Calculated properties

Calculations on InGa$_3$BP$_5$ in R3m, no. 160 with GFN1-xTB (tight binding) yield a volume of 21.0 Å³ per atom. In the lab, InVO4 (Cmcm) shows a volume of 13.53 Å³/atom (diffraction). Calculations on InVO$_4$ (indium vanadate) in Cmcm, no. 63 with GGA-PBEsol yield a volume of 13.6 Å³ per atom. Measurements on Pt3Zn (Pm-3m) find a volume of 14.75 Å³/atom (diffraction). Calculations on Pt3Zn in I4/mmm with DFT-LDA yield a volume of 14.3 Å³ per atom. With rev-vdW-DF2, we obtain for RbCd$_4$P$_2$Sb in R$\bar{3}$m, no. 166 a volume of 28.2 Å³ per atom. With MACE-MPA-0 (machine-learned potential), we obtain for AgInGeSe$_4$ in I$\bar{4}$, no. 82 (uniaxially strained by +1.5% along [001]) a volume of 27.7 Å³ per atom. Calculations on RbMgH$_2$F in P4/mmm, no. 123 with SOGGA11 yield a volume of 16.4 Å³ per atom. With SG4, we obtain for ScZr$_2$HgN in P4/mmm, no. 123 a volume of 17.4 Å³ per atom. With GGA-PBEsol, we obtain for YLu$_3$S$_8$ in P1, no. 1 a volume of 21.2 Å³ per atom. Calculations on TiMoCu in P4/nmm, no. 129 with PET-OMat-S (machine-learned potential) yield a volume of 14.7 Å³ per atom. With r2SCAN+D3(BJ), we obtain for BiP$_3$O$_4$F$_4$ in P1, no. 1 a volume of 15.4 Å³ per atom. With HISS, we obtain for Sr$_2$SbAs$_5$ in Cm, no. 8 a volume of 27.0 Å³ per atom. With r2SCAN+D3(BJ), we obtain for Sr$_4$SeSBr$_4$ in C2/m, no. 12 a volume of 33.3 Å³ per atom. With r2SCAN meta-GGA, we obtain for KClF2 in R-3m a volume of 22.9 Å³ per atom. With r2SCAN meta-GGA, we obtain for Sn$_2$Ge$_3$SiN$_8$ in R3m, no. 160 a volume of 10.7 Å³ per atom. With HSE06 hybrid DFT, we obtain for ScInN$_2$ in Amm2, no. 38 a volume of 11.9 Å³ per atom. With r2SCAN+rVV10, we obtain for Y2Pt3AuAl2 in P3m1 a volume of 18.8 Å³ per atom. In the lab, unstrained YVO4 (I41/amd) shows a volume of 13.28 Å³/atom (diffraction). With PET-OMat-S (machine-learned potential), we obtain for scheelite-type yttrium orthovanadate (uniaxially strained by -2% along [001]) a volume of 12.1 Å³ per atom. Calculations on In4AlPAs4 in Imm2 (+3% uniaxial strain along [100]) with HSEsol yield a volume of 26.3 Å³ per atom. With r2SCAN meta-GGA, we obtain for Sr$_3$In$_4$ in Immm, no. 71 a volume of 33.6 Å³ per atom. With PET-OMat-S (machine-learned potential), we obtain for AlGaNAs in Pmc2$_1$, no. 26 a volume of 16.4 Å³ per atom. In the lab, CsBrF6 (R-3) shows a volume of 17.48 Å³/atom (diffraction). With revTPSS, we obtain for CsBrF6 in R-3m a volume of 19.5 Å³ per atom. Experimentally, Ti2Pd (I4/mmm) has a volume of 16.00 Å³/atom (diffraction). With EAM (force field), we obtain for MoSi2-type Ti$_2$Pd in I4/mmm, no. 139 a volume of 17.2 Å³ per atom. Calculations on NbMo4Si in Amm2 with vdW-DF3-opt1 yield a volume of 15.3 Å³ per atom. Calculations on Lu$_2$BiSbO$_6$ in R3, no. 146 ((0001) plane strained biaxially by +1%) with GGA-PBEsol yield a volume of 15.6 Å³ per atom. With HSE06 hybrid DFT, we obtain for TaRu$_3$AlZn in I4/mmm, no. 139 a volume of 14.1 Å³ per atom. Calculations on Sc$_2$ZrPdCu$_2$Al$_3$ in Amm2, no. 38 with GGA-PBEsol yield a volume of 16.7 Å³ per atom. Calculations on CsRb$_3$TeHI in Imm2, no. 44 with r2SCAN meta-GGA yield a volume of 43.1 Å³ per atom. Calculations on Rb$_2$LiBi in Cmcm, no. 63 ((001) plane strained biaxially by +1%) with DFT-LDA yield a volume of 38.1 Å³ per atom. With MACE-MPA-0 (machine-learned potential), we obtain for ScPd$_4$InGa$_2$ in P4/mmm, no. 123 a volume of 16.5 Å³ per atom. Calculations on Pb$_2$CdS$_2$Se in Cm, no. 8 ((001) plane strained biaxially by +2%) with mBEEF yield a volume of 29.2 Å³ per atom. In experiments on NbIr3 (Pm-3m), the volume is 14.75 Å³/atom (diffraction). Calculations on NbIr$_3$ in R$\bar{3}$m, no. 166 with r2SCAN meta-GGA yield a volume of 14.9 Å³ per atom. With r2SCAN meta-GGA, we obtain for Zr4PdHg in P4/mmm a volume of 21.2 Å³ per atom.